With MACE-MPA-0 (machine-learned potential), we obtain for orthorhombic Zr2HfSiO8 in Pmmm a volume of 12 Å³/atom.
Calculations on monoclinic Nb2TaAsO10 in Pm (4 GPa) with PET-MAD-S 1.6 (machine-learned potential) yield a volume of 13 Å³/atom.
With PET-OMat-S (machine-learned potential), we obtain for CuPt-ordered In2AsSb in R3m a volume of 33 Å³/atom.
Calculations on cubic NiCoFe2 in Fm-3m (6 GPa) with DFT-LDA yield a volume of 10 Å³/atom.
With GGA-PBEsol, we obtain for orthorhombic CrNb2Si6 in C222 a volume of 14 Å³/atom.
With PET-MAD-S 1.6 (machine-learned potential), we obtain for tetragonal TiZrLaKO6 in I-4 (-1.5% equibiaxial strain in (001)) a volume of 13 Å³/atom.
Calculations on Al3PAs2 in Imm2 with CHGNet 0.3.0 (machine-learned potential) yield a volume of 22 Å³/atom.
Calculations on orthorhombic NbMoSi4 in Amm2 with PET-MAD-S 1.6 (machine-learned potential) (remark: doubtful: it relaxed to a cell whose proportions differ from the given one's by over 8%) yield a volume of 14 Å³/atom.
With MS2, we obtain for gamma-silicon nitride in Fd-3m a volume of 8 Å³/atom. In the lab, Si3N4 (P63/m) shows a volume of 10.39 Å³/atom (150 K, diffraction).
Calculations on hexagonal Pt2Si3 in P6_3/mmc (+2.4% equibiaxial strain in (0001)) with GGA-PBE yield a volume of 17 Å³/atom.
Calculations on tetragonal GeSiO4 in I4_1md with GGA-PBEsol yield a volume of 9 Å³/atom.
Calculations on Ti3NiSi4 in Pm with GGA-PBE yield a volume of 14 Å³/atom.
With r²SCAN, we obtain for tetragonal Co6WTa in P4/mmm (-0.8% equibiaxial strain in (001)) a volume of 11 Å³/atom.
With GGA-PBE, we obtain for cubic ZnMgY4Se8 in F-43m (0.5 GPa) a volume of 28 Å³/atom.
Calculations on trigonal NiCo2Si6 in P-3m1 with MACE-MPA-0 (machine-learned potential) yield a volume of 13 Å³/atom.
Calculations on rhombohedral PbGa2MnO6 in R-3 (3 GPa) with PET-OMat-S (machine-learned potential) yield a volume of 12 Å³/atom.
With r²SCAN+rVV10, we obtain for B2 lithium auride a volume of 15 Å³/atom.
With SevenNet-0 (machine-learned potential), we obtain for rhombohedral Al2Ga5SbAs6 in R3m a volume of 25 Å³/atom.
With DFT-LDA, we obtain for tetragonal GeBi2S2Te2 in I-4m2 (4 GPa) a volume of 27 Å³/atom.
Calculations on tetragonal Mn2LaNaO6 in P4/mmm with GGA-PBEsol (remark: not the ground state) yield a volume of 11 Å³/atom.
With DFT-LDA, we obtain for hexagonal Al5W in P6_322 a volume of 15 Å³/atom.
With optB88-vdW, we obtain for hexagonal niobium phosphide in P-6m2 a volume of 16 Å³/atom.
Calculations on trigonal InScYN3 in P-3m1 (+1% equibiaxial strain in (0001)) with PET-OMAD-S (machine-learned potential) yield a volume of 13 Å³/atom.
With LAK, we obtain for zinc-blende boron phosphide a volume of 12 Å³/atom. In the lab, it shows a volume of 11.77 Å³/atom (diffraction).
Calculations on rhombohedral AlScN2 in R-3m (+1% equibiaxial strain in (10-10)) with rev-vdW-DF2 yield a volume of 10 Å³/atom.
With GGA-PBE, we obtain for orthorhombic Al2NiCo in Cmcm (+1% equibiaxial strain in (001)) a volume of 12 Å³/atom.
With GGA-PBEsol, we obtain for corundum V2O3 in R-3c (-0.75% biaxial strain in the (0001) plane) a volume of 9 Å³/atom. As measured, unstrained V2O3 (R-3c) has a volume of 9.91 Å³/atom (diffraction).
With PET-OMat-S (machine-learned potential), we obtain for trigonal Nb5ZrCN5 in P3m1 a volume of 11 Å³/atom.
Calculations on cubic AlMoTi2 in Fm-3m with PET-OMAD-S (machine-learned potential) yield a volume of 15 Å³/atom.
Calculations on HfTi4V2N7 in R3m (-1.5% biaxial strain in the (0001) plane) with GGA-PBEsol yield a volume of 9 Å³/atom.
With GGA-PBEsol, we obtain for monoclinic C3Si5 in Cm a volume of 12 Å³/atom.
With PET-OMat-S+D3(BJ) (machine-learned potential), we obtain for cubic MnLu2S4 in Fd-3m (+0.5% axial strain in the [110] direction) a volume of 22 Å³/atom. In the lab, unstrained MnLu2S4 (Fd-3m) shows a volume of 23.26 Å³/atom (diffraction).